Simulation summary

tetragonal Cu₂HgSiS₄ (I4̄2m), at 4 GPa / HSE / lattice constant a: 5.397 Å / lattice constant c: 10.21 Å / density: 5.405 g/cm³ / mean distance to the nearest neighbour: 2.212 Å / shortest distance from Hg to its first shell of neighbours: 2.529 Å / longest distance from Hg to its first shell of neighbours: 2.529 Å [experimental value: Cu2HgSiS4 (wurtz-stannite, Pmn21) at ambient pressure: density 5.218 g/cm³ (300 K, X-ray)]
triclinic C₆H₈N₁₀O₁₀ (P1̄), +0.5% biaxial strain in the (001) plane / HSE06+D3 / lattice constant a: 6.742 Å / lattice constant b: 6.791 Å / lattice constant c: 8.131 Å / density: 1.831 g/cm³ / mean distance to the nearest neighbour: 1.202 Å / shortest distance from H to its first shell of neighbours: 1.020 Å [experimental value: C6H8N10O10 (P-1): a = 6.713, b = 6.77, c = 8.138 Å (173 K, X-ray diffraction, on the paper's own axes)]
rhombohedral CoPtNi₅ (R3m) / r²SCAN / lattice constant a: 2.555 Å / lattice constant c: 42.91 Å / density: 11.25 g/cm³ / mean distance to the nearest neighbour: 2.472 Å
CrMoPt2Ni12 (Cmmm) / GGA-PBEsol / lattice constant a: 7.027 Å / lattice constant b: 10.08 Å / lattice constant c: 5.127 Å / density: 11.37 g/cm³ / mean distance to the nearest neighbour: 2.465 Å / shortest distance from Cr to its first shell of neighbours: 2.480 Å
tetragonal Fe₄CoAl₅ (P4/mmm) / GGA-PBEsol / lattice constant a: 2.839 Å / lattice constant c: 14.22 Å / density: 6.045 g/cm³ / mean distance to the nearest neighbour: 2.459 Å
tetragonal Co₄Rh (I4/m), at 16 GPa / GGA-PBEsol / lattice constant a: 5.496 Å / lattice constant c: 3.471 Å / density: 10.73 g/cm³ / mean distance to the nearest neighbour: 2.404 Å / shortest distance from Rh to its first shell of neighbours: 2.465 Å / longest distance from Rh to its first shell of neighbours: 2.470 Å
orthorhombic Pb₃O₄ (Pbam) / HSE / lattice constant a: 7.147 Å / lattice constant b: 9.944 Å / lattice constant c: 3.439 Å / density: 9.316 g/cm³ / mean distance to the nearest neighbour: 2.204 Å / shortest distance from Pb to its first shell of neighbours: 2.143 Å [experimental value: Pb3O4 (P42/mbc): density 9.1 g/cm³ (298 K)]
orthorhombic NiAuIn (Imma), -0.8% uniaxial strain along [010] / r²SCAN / lattice constant a: 5.548 Å / lattice constant b: 6.592 Å / lattice constant c: 6.007 Å / density: 11.20 g/cm³ / mean distance to the nearest neighbour: 2.626 Å / shortest distance from Au to its first shell of neighbours: 2.626 Å
Si5C (P2/m), -1.5% biaxial strain in the (001) plane / r²SCAN / lattice constant a: 6.176 Å / lattice constant b: 3.518 Å / lattice constant c: 8.888 Å / density: 2.622 g/cm³ / mean distance to the nearest neighbour: 2.074 Å / shortest distance from C to its first shell of neighbours: 1.631 Å
triclinic C₉Fe₃O₉Te₂ (P1̄), at 1 GPa / r2SCAN+rVV10 / lattice constant a: 6.638 Å / lattice constant b: 9.018 Å / lattice constant c: 12.66 Å / density: 3.204 g/cm³ / mean distance to the nearest neighbour: 1.343 Å / shortest distance from Fe to its first shell of neighbours: 1.729 Å [experimental value: C9Fe3O9Te2 (P-1): a = 6.947 Å (crystal structure determination, on the paper's own axes)]
SrCoPdO6 (P312) / r²SCAN / lattice constant a: 5.024 Å / lattice constant c: 5.375 Å / density: 4.933 g/cm³ / mean distance to the nearest neighbour: 1.921 Å
monoclinic SnIBr₂ (C2/m), -2% biaxial strain in the (001) plane / HSE06+D3 / lattice constant a: 7.270 Å / lattice constant b: 12.14 Å / lattice constant c: 8.718 Å / density: 3.711 g/cm³ / mean distance to the nearest neighbour: 2.516 Å / shortest distance from Br to its first shell of neighbours: 2.468 Å
BaMoSe3 (P63/mmc), at 1 GPa / r²SCAN / lattice constant a: 7.034 Å / lattice constant c: 6.010 Å / density: 6.064 g/cm³ / mean distance to the nearest neighbour: 2.757 Å / shortest distance from Se to its first shell of neighbours: 2.567 Å / longest distance from Se to its first shell of neighbours: 2.567 Å
trigonal Hf₃SnSe₇Te (P3m1), +1.6% biaxial strain in the (0001) plane / r2SCAN+rVV10 / lattice constant a: 3.855 Å / lattice constant c: 25.09 Å / density: 6.863 g/cm³ / mean distance to the nearest neighbour: 2.713 Å / shortest distance from Se to its first shell of neighbours: 2.688 Å / longest distance from Se to its first shell of neighbours: 2.725 Å
hexagonal Sc₃SnO₂ (P6₃/mmc) / r²SCAN / lattice constant a: 3.219 Å / lattice constant c: 19.67 Å / density: 5.375 g/cm³ / mean distance to the nearest neighbour: 2.372 Å / shortest distance from Sn to its first shell of neighbours: 3.010 Å / longest distance from Sn to its first shell of neighbours: 3.219 Å
tetragonal AgCuAlInTe₄ (I4̄) / r²SCAN / lattice constant a: 6.236 Å / lattice constant c: 12.53 Å / density: 5.615 g/cm³ / mean distance to the nearest neighbour: 2.642 Å